crystal; symmetry; case; experimental value; functional; remark; result
AgPS; Pnma; P = 1.5 GPa; -; HISS; -; calculated bandgap energy 1.2 eV
In4NSb3; Amm2; -; -; PET-MAD-S 1.6 (machine-learned potential); -; V/N 29 Å3/atom
Mg4Cu4As3P; I4mm; -; -; HSE; doubtful; calculated minimum direct band gap 0.546 eV
Ga4Al2P5Sb; P3m1; -; -; GGA-PBEsol; -; "single-crystal elastic constant C44 33.96 GPa; Poisson's ratio (Hill) 0.275; estimated Vickers hardness (empirical correlation) 6.054 GPa; polycrystalline longitudinal elastic wave velocity vl 5.745 km s⁻¹; polycrystalline transverse sound velocity 3.199 km s⁻¹; elastic Debye temperature θD 381.2 K"
AgTlTe; P-6m2; -; AgTlTe (Pnma): volume 27.44 Å³/atom (diffraction); r²SCAN; -; V/N 31 Å3/atom
Ba2OsO6; P-3m1; -; -; r²SCAN; without LO-TO splitting; highest optical phonon frequency at Γ 808 cm-1
Li2InAlS4; I-42m; -; -; r2SCAN+D3(BJ)-ATM; -; ΔEf -1.4 eV/atom
CaPtAu2; P4/mmm; -; -; r2SCAN+SOC; -; "near-Fermi-level density of states (DOS, window half-width ≈ 0.2 eV) 0.158 states/eV per atom; average vF 8.195 10⁵ m/s"
ScLu3Zr2; P-62m; -; -; r²SCAN; -; ΔEf 0.0 eV/atom
WCuPtNi; I-4m2; -; -; GGA-PBEsol; -; room-temperature resistivity 31 μΩ·cm
MgLa2TlN; P4/mmm; -; -; HISS; -; calculated bandgap energy 0.0 eV
Sr4Ti3O10; I4/mmm; +0.5% biaxial strain parallel to (001); -; GGA-PBEsol; -; V/N 13 Å3/atom
schiavinatoite (BNbO4); -; -; -; r²SCAN; -; ΔEf -2.8 eV/atom
Ta2Ti2CN; P3m1; -; -; r²SCAN; -; "near-Fermi-level density of states (DOS, window half-width ≈ 0.2 eV) 0.603 states/eV per atom; isotropically averaged Drude plasma energy 3.089 eV; free-carrier plasma energy in the ab plane 2.875 eV; c-axis Drude plasma frequency 3.478 eV; directionally averaged resistivity–mean free path product 13.94 10⁻¹⁶ Ω m²; resistivity–mean free path product in the basal plane 15.70 10⁻¹⁶ Ω m²"
HgSn2ZnS4; C2/m; -; -; r²SCAN; -; conduction-band effective mass 0.23 m0
V3Pd4; P6/mmm; -; -; PET-MAD-S 1.6 (machine-learned potential); -; V/N 14 Å3/atom